ScAgSn (P-62m): calculated and measured properties

Lattice constant c. Calculations give 4.3 Å with GGA-PBEsol and 4.328 Å with r2SCAN meta-GGA. Experiment gives 4.339 Å (293 K, diffraction).

Lattice constant a. Calculations give 7.067 Å with GGA-PBEsol and 7.152 Å with r2SCAN meta-GGA. Measurements give 7.082 Å (293 K, diffraction).

Volume. Calculations give 21.79 Å³/atom with SevenNet-0 (machine-learned potential), 20.65 Å³/atom with GGA-PBEsol, 21.92 Å³/atom with GGA-PBE, 21.31 Å³/atom with r2SCAN meta-GGA and 20.62 Å³/atom with PET-OMAD-S (machine-learned potential). Experiment gives 20.94 Å³/atom (293 K, diffraction).